Calculated properties

1. LiP₃Si₂ in Cmc2₁, no. 36: r2SCAN volume per atom 19.1 Å3/atom
2. CeCoSn₂(100) in P2₁/m, no. 11: r2SCAN r2SCAN-calculated energy of nondissociative adsorption of NH₃ -0.87 eV
3. ikunolite (Bi4S3) in R-3m: r²SCAN+rVV10 volume per atom 28.5 Å3/atom [lab value: volume = 27.83 Å³/atom (diffraction)]
4. Ba₂O₆TaZn in Fm-3m, no. 225: r2SCAN volume per atom 13.6 Å3/atom
5. TiVGe in P4/nmm, (110) surface: r2SCAN surface energy γ 2.14 J m⁻²
6. S₇Sc₂Si₂ in P2₁/c, no. 14: r2SCAN net magnetic moment μ 0.00 μB per atom
7. La₃Ru in Pnma, no. 62: r2SCAN bulk modulus K 38 GPa
8. B₅Mo₃Nb in Cmcm, no. 63, element: B, temperature: 1500, vacancies: 2: PET-MAD, by classical dynamics (remark: an upper limit) log₁₀ D_tr of B (or upper bound) at 1500 K for a vacancy fraction of 2% on its sublattice (universal-potential MD) -8.05 cm²/s
9. AgAlBr₆Ni in R3, no. 146, compare: mixture: RPBE V_0 (RPBE) 34.24 Å3/atom, RPBE formation energy -0.668 eV/atom, maximum local magnetic moment (RPBE) 1.44 μ_B
10. AsAu₅Cu in P4/mmm, no. 123: PBEsol net magnetic moment μ 0.00 μB per atom
11. Cu₃La(001) in Pmma, no. 51: r²SCAN+rVV10 surface energy γ 1.09 J m⁻²
12. Fe₇Mn₂Si₃ in P2₁/m, no. 11: r2SCAN volume per atom 11.7 Å3/atom
13. GeO₃Zn in C2/c, no. 15: r2SCAN G 49 GPa, Young's modulus 127 GPa
14. BaO₆SrTeZn(111) in F-43m, no. 216, against: water: band alignment (HSE06, as a correction to r²SCAN+rVV10) (remark: from the mean of two faces 0.5 eV apart; about 1.4 eV less on a face of like energy; the crystal distorts in a learned potential) height of the HSE06 conduction band edge above the water reduction level at pH 7 1.03 eV
15. AcLa₃O₁₃Si₄(100) in P-1, no. 2: r2SCAN surface energy γ 0.74 J m⁻²
16. Mg5Ag9 in Pmma, (001) surface, another cut: r2SCAN surface energy γ 0.89 J m⁻²